crystal, symmetry, method, result, observed
AlNi, R-3m, r²SCAN, ρ_calc 5.829 g/cm3; average nearest-neighbor distance 2.486 angstrom; cell parameter a 2.696 angstrom; length of lattice vector c 11.63 angstrom; Al-site bond length averaged over the 12 nearest neighbours 2.591 angstrom, AlNi (Pm-3m): density 5.86 g/cm³
ScPdGe, P-62m, GGA-PBEsol, ρ_calc 7.425 g/cm3; average nearest-neighbor distance 2.631 angstrom; cell parameter a 6.653 angstrom; length of lattice vector c 3.920 angstrom; Sc-site bond length averaged over the 11 nearest neighbours 2.946 angstrom, a = 6.708 Å (Guinier powder X-ray diffraction)